V4AuSiC2 (space group P-6m2) by DFT-PBEsol → mean atomic volume 11.6 A^3/atom
orthorhombic germanium(II) sulfide, shear strain of +3% between the [010] and [100] directions by r²SCAN+rVV10 → theoretical lowest direct band-gap energy E$_{dir}$ 1.281 eV [measured: unstrained GeS (Pnma): smallest direct gap = 1.6 eV (single crystal, room-temperature absorption)]
ordered NaMg$_{0.5}$Zn$_{0.5}$As (space group P-4m2, No. 115) by DFT-r2SCAN → mean atomic volume 21.3 A^3/atom
Fe$_{2}$MnCo$_{5}$Al$_{4}$ (space group I4/mmm, No. 139) by MACE-MPA-0 (machine-learned potential) → G$_{Hill}$ 99.65 GPa, Hill-averaged Young's modulus 248.8 GPa, maximum phonon frequency at Γ (simulation cell) 357.6 1/cm, ΔH$_{mix}$ relative to FeCo$_{3}$Al$_{2}$ (P4/mmm) and FeMn$_{3}$Al$_{2}$ (P4/mmm) 31.42 meV atom⁻¹, ν (Hill average) 0.248, polycrystalline longitudinal sound velocity 6.710 km/s
F (space group R-3m), at 1 GPa by HSE06+D3 (remark: doubtful: the pseudopotential, basis or grid may have caused an error) → calculated density 2.219 g/cm^3 [measured: F2 (solid) at ambient pressure: density = 1.9 g/cm³]
InGa$_{3}$P$_{3}$Bi (space group R3m, No. 160) by DFT-r2SCAN → frequency of the lowest Γ-point optical mode (negative values denote imaginary frequencies) 34.21 1/cm
Ag2GeS3 (space group Cc), -0.5% biaxial strain in the (010) plane by HSE03 → theoretical bandgap 1.43 eV [measured: unstrained Ag2GeS3 (Cmc21): band gap = 1.98 eV (optical absorption edge)]
LiSeAsS (space group Pm, No. 6) by DFT-PBEsol (remark: without LO-TO splitting) → highest phonon wavenumber at q = 0 (without LO–TO splitting) 394 1/cm
Ir$_{5}$Ru (space group P4/mmm, No. 123) by DFT-PBEsol → mean density of states in a window of roughly ±0.2 eV centred on E$_{F}$ 0.926 states/eV per atom, isotropically averaged Drude plasma energy 9.647 eV, Drude plasma frequency for light polarized in the basal plane 9.989 eV, ħω_p,c 8.924 eV, product of resistivity and electron mean free path, averaged over directions 4.191 10⁻¹⁶ Ω m², ρ$_{0λ}$ within the basal plane 3.871 10⁻¹⁶ Ω m²
Ti$_{2}$PtRhCu$_{2}$Al$_{2}$ (space group P-4m2, No. 115) by SCAN → ΔE$_{f}$ -0.86 eV per atom
beta-bismuth tetratitanate, +1% axial strain along [010] at fixed cross-section by DFT-PBEsol (remark: without LO-TO splitting) → highest phonon wavenumber at q = 0 (without LO–TO splitting) 874 1/cm
LuPdSn (space group P-62m, No. 189) by MS1 → mean density of states in a window of roughly ±0.2 eV centred on E$_{F}$ 0.330 states/eV per atom
CsCl-type potassium hydride, -1.2% equibiaxial strain in (001) by DFT-HSE06 → theoretical bandgap 3.18 eV
BaSBr (space group Immm) by PET-OMAD-S+D3(BJ) (machine-learned potential) (remark: without LO-TO splitting) → highest phonon wavenumber at q = 0 (without LO–TO splitting) 480 1/cm
CsCaSb (space group P4/nmm, No. 129) by DFT-HSE06 → theoretical bandgap 2.23 eV
IrBiTe (space group P2$_{1}$3, No. 198) by DFT-HSE06 (remark: doubtful: it includes the strain energy of another functional's geometry) → ΔE$_{f}$ -0.42 eV per atom
ZnCN2 (space group I-42d), at 6 GPa by r²SCANh → theoretical bandgap 4.91 eV [measured: ZnCN2 (I-42d) at ambient pressure: band gap = 4.32 eV (indirect gap)]
columbium (Nb) (space group Fddd, No. 70), +1.5% equibiaxial strain in (010) by DFT-HSE06 (remark: doubtful) → E$_{strained}$ − E$_{unstrained}$ 5.974 meV atom⁻¹
NbPd (space group Pmma, No. 51) by DFT-PBEsol → bulk elastic modulus 213 GPa
CdY3N (space group Pm-3m) by PET-MAD-S 1.6 (machine-learned potential) → polycrystalline longitudinal sound velocity 5.395 km/s, isotropic aggregate V$_{S}$ 3.181 km/s, Debye temperature derived from elastic moduli 373.3 K
Sc$_{2}$HfVO (space group P4/mmm, No. 123) by CHGNet 0.3.0 (machine-learned potential) (remark: not the ground state) → G$_{Hill}$ 35.22 GPa, Hill-averaged Young's modulus 96.53 GPa, c$_{11}$ 174.2 GPa, c$_{12}$ 75.65 GPa, c$_{13}$ 111.7 GPa, c$_{33}$ 181.6 GPa
NbVPd$_{2}$ (space group P4/mmm, No. 123) by rMS-RPBEl → mean atomic volume 15.0 A^3/atom
caesium tetrafluoroaluminate (CsAlF$_{4}$) (space group P4/mmm, No. 123) by DFT-r2SCAN → mean atomic volume 15.0 A^3/atom [measured: CsAlF4 (P-62m): volume = 16.12 Å³/atom (diffraction)]
Ca$_{5}$VO$_{6}$ (space group C2/m, No. 12) by PBEsol+DMFT (remark: not the ground state) → largest screened d-shell local moment in the paramagnetic phase 2.936 Bohr magnetons, maximum instantaneous local moment of a d shell 3.005 Bohr magnetons
Ca$_{2}$CuInS$_{4}$ (space group I-42m, No. 121) by DFT-PBEsol → electron effective mass 0.23 m_0
CuInSn (space group P6$_{3}$mc, No. 186) by HISS → mean density of states in a window of roughly ±0.2 eV centred on E$_{F}$ 0.365 states/eV per atom
cubic gallium mononitride, +2.25% uniaxial strain parallel to [111] by Stillinger-Weber (force field) → E$_{strained}$ − E$_{unstrained}$ 5.564 meV atom⁻¹, uniaxial normal stress (compression negative) 6.954 GPa
Ga2AlAs3 (space group P3m1), +3.6% biaxial strain in the (0001) plane by DFT-r2SCAN → mean atomic volume 24.2 A^3/atom
YPd$_{2}$Sn (space group Fm-3m, No. 225), at a pressure of 5 GPa by DFT-r2SCAN (remark: without LO-TO splitting) → highest phonon wavenumber at q = 0 (without LO–TO splitting) 184 1/cm
ordered Mg$_{0.4}$Cd$_{0.6}$Se (space group R3m, No. 160) by DFT-r2SCAN (remark: without LO-TO splitting) → highest phonon wavenumber at q = 0 (without LO–TO splitting) 316 1/cm
Ta$_{10}$AgAu (space group C2/m, No. 12) by DFT-HSE06 → mean density of states in a window of roughly ±0.4 eV centred on E$_{F}$ 0.737 states/eV per atom, maximum phonon frequency at Γ (simulation cell) 181.8 1/cm
Cs$_{6}$B$_{2}$SO$_{5}$ (space group Pm, No. 6) by r²SCAN+D3(BJ) → ΔE$_{f}$ -1.94 eV per atom